| Formula | Symmetry | System | measured | Theory | Volume [Å³ per atom] |
|---|---|---|---|---|---|
| NiAs-type aluminum arsenide | P6₃/mmc, no. 194 | -2.4% equibiaxial strain in (0001) | unstrained AlAs (F-43m): volume 22.67 Å³/atom (diffraction) | HSE06 hybrid DFT | 17 |
| 2H-vanadium disulfide | - | - | - | r2SCAN+D3(BJ) | 17 |